At the PBE0@PBE level, Ga₂AlSb₃ (I4̄m2, no. 119) shows a calculated band gap of 1.30 eV. According to GLLB-SC, NaNO2 (Imm2) (+1.5% shear strain between [001] and [100]) has a calculated band gap of 4.56 eV. In the lab, unstrained NaNO2 (Imm2) shows an optical gap of 3.14 eV (293.15 K, optical absorption edge).